Simulation summary

orthorhombic ordered Ga0.2Al0.8P0.2As0.8 in No. 44 by r²SCAN+D4 (remark: doubtful: it includes the strain energy of another functional's geometry) -> formation energy -0.6 eV per atom
tetragonal Al3 Ni2 Ru3 Ti2 in No. 99 by HSE06 -> computed VBM–CBM gap 0.0 eV
2H-tin disulfide by HISS -> computed maximum gap around the Fermi energy 2.684 eV, computed HOMO-LUMO gap 2.684 eV [lab value: band gap 2.2 eV (2H, indirect)]
tetragonal ordered Hf0.5Zr0.5Pt in No. 99 by PBEsol -> V/N 18 A^3/atom
orthorhombic CsCaBr3 (cesium calcium bromide) in No. 63, (110) surface, 12.4 Å thin film by r²SCAN+D3(BJ) -> conduction band minimum below the vacuum level 1.7 eV
monoclinic Au2 Cu1 Sn4 in No. 12 by PET-MAD-S 1.6 (machine-learned potential) -> formation energy -0.1 eV per atom
tetragonal Al2CO (aluminum monoxycarbide) in No. 122, (110) surface, 6.2 Å thin film by r2SCAN -> specific surface energy 1.8 J/m^2
D0c Pt3Al, Li substitutional on Al (Li_Al), 1/8 substitution by r2SCAN (remark: doubtful: the cell's symmetry or starting geometry may have kept it from a lower structure) -> ΔE_sub 1.6 eV
monoclinic Co5 Ir1 Pt1 Rh1 Ru2 in No. 8 by MACE-MPA-0 (machine-learned potential) -> Voigt–Reuss–Hill shear modulus 130.9 GPa, Young's modulus E in the Hill approximation 333.1 GPa, maximum zone-centre vibrational frequency of the computational cell 221.5 1/cm, ΔH_mix relative to Ru2Ir2Co5Pt (C2/m) and Ru2Rh2Co5Pt (C2/m) -0.025 meV per atom, VRH Poisson's ratio 0.272, longitudinal sound velocity vl (polycrystalline) 5.752 km s⁻¹
monoclinic O6 Sb1 Sr1 V1 in No. 8 by r2SCAN (remark: doubtful: two programs disagree under PBEsol) -> conduction-band effective mass 4.62 m_0
Hf4ZrS8Te2, sheet by r2SCAN -> ionization potential (IP) 5.3 eV
monoclinic Ni7 Sn8 in No. 10, neutral Sn self-interstitial (Sn_i), cell size N_atoms = 30 by r2SCAN -> electronic DOS in a window of about ±0.4 eV centered on the Fermi energy 0.355 states/eV per atom
tetragonal Ge2 Ni4 Pd3 Pt1 Ti2 in No. 107 by LDA (remark: doubtful: it includes the strain energy of another functional's geometry) -> formation energy -0.4 eV per atom
monoclinic CdC4N2H4Cl2 in No. 12 by r2SCAN -> lattice parameter a 12.00 Å, length of lattice vector b 7.578 Å, lattice parameter c 3.775 Å [lab value: a = 11.962, b = 7.571 Å (single crystal, 295 K, single-crystal X-ray diffraction, on the paper's own axes)]
monoclinic In6 Mg6 Sr1 in No. 12, neutral In self-interstitial (In_i), cell size N_atoms = 26 by MS-PBEl -> electronic DOS in a window of about ±0.4 eV centered on the Fermi energy 0.354 states/eV per atom
rhombohedral Se5 Sr1 Y4 in No. 166 by TM -> electronic DOS in a window of about ±0.4 eV centered on the Fermi energy 0.415 states/eV per atom